First-principles data

In the lab, PtCo (tetragonal, P4/mmm) shows a saturation moment per atom of 1.18 μB (low temperature). At the r2SCAN+rVV10 level, PtCo (Pm-3m, #221) shows a magnetic moment per atom of 1.21 μ_B/atom.

According to DFT (PBE), Fe3TiO6 (R3, #146) has a magnetic moment per atom of 0.40 μ_B/atom.

According to DFT (LDA), SrCoCO2 (P4/mmm) has a magnetic moment per atom of 0.12 μ_B/atom.

At the DFT (PBEsol) level, SnV2SiO8 (Imm2, #44) shows a magnetic moment per atom of 0.17 μ_B/atom.

At the DFT (PBEsol) level, InFeCo2 (P4/mmm, #123) (lattice fixed to that of Co2FeAl) shows a magnetic moment per atom of 1.24 μ_B/atom.

At the DFT (r2SCAN) level, Ni2Pd (I4/mmm, #139) shows a magnetic moment per atom of 0.61 μ_B/atom.

According to DFT (PBEsol), V2Te3 (R-3) (+1% biaxial strain in the (0001) plane) has a magnetic moment per atom of 0.80 μ_B/atom.

According to optB86b-vdW, perovskite-type Mn4C (ε_biax = -3% in the (111) plane, all other strains zero) (remark: doubtful) has a magnetic moment per atom of 0.07 μ_B/atom.

At the DFT (LDA) level, Fe7CuC2 (P4/mmm, #123) shows a magnetic moment per atom of 1.31 μ_B/atom.

At the vdW-DF-C09 level, SnMnS3 (R3m, #160) shows a magnetic moment per atom of 0.55 μ_B/atom.

At the PBE+U level, rutile-type CoF2 (-3.6% equibiaxial strain in (001)) shows a magnetic moment per atom of 0.00 μ_B/atom.

According to BLYP, TaNbCo4 (R-3m) (spins alternating (11-20) planes) has a magnetic moment per atom of 0.00 μ_B/atom.

At the PW91 level, CdMn2ZnTe4 (R3m) (+0.8% uniaxial strain along [11-20]) shows a magnetic moment per atom of 1.25 μ_B/atom.

At the DFT (LDA) level, Rh2Cu (I4/mcm) (+1.5% biaxial strain in the (100) plane) shows a magnetic moment per atom of 0.45 μ_B/atom.

In experiments on CoFe (Pm-3m), the saturation moment per atom is 2.42 μB (magnetization). At the DFT (PBE) level, B2 CoFe shows a magnetic moment per atom of 2.26 μ_B/atom.

According to DFT (PBEsol), MnCoNi (P3m1) (+3% biaxial strain in the (0001) plane, other dimensions held) (remark: doubtful) has a magnetic moment per atom of 0.46 μ_B/atom.

According to rev-vdW-DF2, FeTe (P4/nmm, #129) (lattice fixed to that of FeSe) has a magnetic moment per atom of 0.93 μ_B/atom.

According to AM05, Ni2CoMn (F-43m, #216) has a magnetic moment per atom of 1.45 μ_B/atom.

According to DFT (PBEsol), V2TiZrO8 (C222, #21) (ε_[100] = -1.5%, uniaxial) has a magnetic moment per atom of 0.16 μ_B/atom.

According to hybrid DFT (HSE06), Mn2SbBr (P3m1) has a magnetic moment per atom of 0.00 μ_B/atom.

As measured, unstrained MnSi (B20, P213) has a saturation moment per atom of 0.2 μB (spontaneous moment per Mn; helimagnetic in zero field). At the DFT (LDA) level, B20 MnSi (P213, #198) (+1.6% [111] uniaxial strain, lateral dimensions fixed) shows a magnetic moment per atom of 0.34 μ_B/atom.

At the DFT (LDA) level, RhCo3Pt (R3m) (+1.6% biaxial strain in the (0001) plane) shows a magnetic moment per atom of 1.11 μ_B/atom.

According to DFT (PBEsol), lacunar spinel AlMo4S8 (F-43m, #216) (at p = 1.5 GPa) (remark: doubtful: the smearing may have much effect on the result) has a magnetic moment per atom of 0.03 μ_B/atom.

According to r2SCAN+rVV10, NiAs2O6 (P-31m, #162) has a magnetic moment per atom of 0.22 μ_B/atom.